Simulation summary

rock-salt AgBr in Fm-3m (on the r2SCAN structure) was studied in an optimally tuned hybrid with spin-orbit coupling, where its computed least direct gap equals 4.43 eV. When AgBr (phase not stated) is measured, the smallest direct gap is 4.44 eV (4.2 K, exciton peak plus binding energy, optical absorption). Within hybrid DFT (HSE06), Ba2HgS5 in Pnma is found to have a computed least direct gap of 2.74 eV. LuFe2O4 in R-3m was studied in r2SCAN0, where its computed least direct gap equals 2.18 eV. When LuFe2O4 (R-3m) is measured, the band gap is 0.5 eV (optical spectroscopy). LaPO4 in P21/c was studied in hybrid DFT (HSE06), where its computed least direct gap equals 7.59 eV. As measured, LaPO4 (P21/c) has a band gap of 8.7 eV. CdCl2-type cobalt chloride was studied in PBE+D3 (remark: D3 may have made this false), where its computed least direct gap equals 0.36 eV. Experiment gives CoCl2 (R-3m) an optical gap of 3.35 eV (single crystal, charge-transfer absorption edge). cesium tin(IV) iodide in #225 was studied in HSE06, corrected for spin-orbit coupling, where its computed least direct gap equals 1.00 eV. Within hybrid DFT (HSE06), orthorhombic BaBr2 in Pnma is found to have a computed least direct gap of 5.53 eV. Nowotny–Juza CdLiP was studied in r2SCAN0, where its computed least direct gap equals 2.32 eV. When it is measured, the band gap is 1.3 eV (half-Heusler). bismuth telluroiodide in #156 (based on the r²SCAN-rVV10 crystal structure) was studied in DD-r2SCANH, where its computed least direct gap equals 1.87 eV. As measured, BiTeI (P-3m1) has a band gap of 0.38 eV. Mo₄Y₂O₁₅ in #14 was studied in HSE06+D3 (remark: D3 may have made this false), where its computed least direct gap equals 5.01 eV. Within r2SCANh, strontium hexaboride in #221 is found to have a computed least direct gap of 0.45 eV. When it is measured, the band gap is 1.15 eV (cubic hexaboride, single crystal, ARPES). NaYbP2S6 in P-1 was studied in hybrid DFT (HSE06), where its computed least direct gap equals 1.63 eV. zinc indium telluride in #82 was studied in DFT-PBEsol, where its computed least direct gap equals 0.87 eV. As measured, it has a smallest direct gap of 1.87 eV (reflectivity). Within evGW0, tetragonal bismuth oxybromide in #129 (based on the r²SCAN-rVV10 crystal structure) is found to have a computed least direct gap of 4.03 eV. As measured, BiOBr (P4/nmm) has a smallest direct gap of 3.0 eV (293 K, optical absorption). lithium gallate in #33 was studied in r2SCANh, where its computed least direct gap equals 4.90 eV. Experimentally, LiGaO2 (Pna21) has a band gap of 5.6 eV (orthorhombic). Ti₄Sm₂BaO₁₂ in #6 was studied in DFT-PBEsol (remark: 4f levels left out), where its computed least direct gap equals 2.30 eV. Ag₂KSbS₄ in #121 (based on the r²SCAN-rVV10 crystal structure) was studied in LC-ωPBE, where its computed least direct gap equals 6.91 eV. Within r2SCAN+D4, calcite-type VBO3 in R-3c is found to have a computed least direct gap of 0.41 eV. Bi₃O₄Cl in #15 (r2SCAN-optimized structure) was studied in B3LYP, where its computed least direct gap equals 4.08 eV. Within r2SCAN0, Lu₇CsS₁₁ in #64 (based on the r²SCAN-rVV10 crystal structure) is found to have a computed least direct gap of 3.81 eV. empressite (AgTe) (based on the r²SCAN-rVV10 crystal structure) was studied in GLLB-SC, where its computed least direct gap equals 0.74 eV. Experimentally, it has a band gap of 0.73 eV (orthorhombic). rhombohedral boron carbide (r2SCAN-optimized structure) was studied in QSGW, where its computed least direct gap equals 2.93 eV. Experiment gives it a band gap of 2.0 eV (icosahedral). Within HSE06+D3, cesium chromate in #62 is found to have a computed least direct gap of 4.82 eV. HgBaS₂ in #26 was studied in r2SCAN0, where its computed least direct gap equals 2.90 eV. Within r2SCAN+D4, Li2WO3(TeO3) in P21/c is found to have a computed least direct gap of 4.02 eV. zinc-blende CuCl in F-43m was studied in B3LYP, where its computed least direct gap equals 2.57 eV. When it is measured, the band gap is 3.4 eV (direct). lithium metagermanate in #36 was studied in r2SCAN0, where its computed least direct gap equals 7.06 eV. As measured, Li2GeO3 (Cmc21) has an optical gap of 6.0 eV. BaV₂O₆·H₂O in #19 was studied in r2SCANh, where its computed least direct gap equals 4.53 eV. B1 potassium fluoride was studied in r2SCANh, where its computed least direct gap equals 7.93 eV. Measurements on it find a band gap of 10.7 eV (rocksalt). Within r2SCAN+U, rhombohedral titanium trifluoride in #167 is found to have a computed least direct gap of 1.50 eV. Within rVV10, sodium metasilicate in #36 is found to have a computed least direct gap of 3.96 eV. matlockite-type bismuth oxyiodide was studied in PBE0, where its computed least direct gap equals 3.39 eV. Experiment gives it a smallest direct gap of 1.94 eV (298 K, optical absorption).